DFT results

At the DFT-PBEsol level, TaHfCN (space group P3m1) shows an ab-plane electron-phonon resistivity at 300 K of 32.28 μΩ·cm, a phonon-induced electrical resistivity in the c direction at 300 K of 14.63 μΩ·cm, an electron-phonon mass enhancement parameter λ of 0.350 and an average distance an electron travels between collisions at 300 K of 10.37 nm.

At the DFT-PBEsol level, Ga2Au (space group Fm-3m) (+3% [001] uniaxial strain, lateral dimensions fixed) shows an ab-plane electron-phonon resistivity at 300 K of 10.42 μΩ·cm, a phonon-induced electrical resistivity in the c direction at 300 K of 9.716 μΩ·cm, an electron-phonon mass enhancement parameter λ of 0.541 and an average distance an electron travels between collisions at 300 K of 10.69 nm. When unstrained Ga2Au (Fm-3m) is measured, the resistivity is 12.9 μΩ cm (293 K, quoted from Jan and Pearson) and the resistivity is 13 μΩ cm (295 K, quoted from Jan et al.). When unstrained Ga2Au (fluorite, Fm-3m) is measured, the electron–phonon coupling constant is 0.442 (single crystal, by McMillan's formula, from measured Tc, assuming mu* = 0.1).

According to DFT (r2SCAN), AlB2-type ZrB2 has an ab-plane electron-phonon resistivity at 300 K of 4.866 μΩ·cm, a phonon-induced electrical resistivity in the c direction at 300 K of 5.938 μΩ·cm, an electron-phonon mass enhancement parameter λ of 0.127 and an average distance an electron travels between collisions at 300 K of 47.21 nm. When it is measured, the resistivity is 10 μΩ cm (AlB2-type hexagonal, ceramic, 300 K, four-probe ac resistivity).

According to DFT-PBEsol, B2 ScRu (space group Pm-3m) (+1% biaxial strain in the (001) plane) (remark: doubtful: the k-mesh, or the interpolation on it, may be too coarse) has an ab-plane electron-phonon resistivity at 300 K of 8.271 μΩ·cm, a phonon-induced electrical resistivity in the c direction at 300 K of 8.948 μΩ·cm, an electron-phonon mass enhancement parameter λ of 0.445 and an average distance an electron travels between collisions at 300 K of 8.777 nm.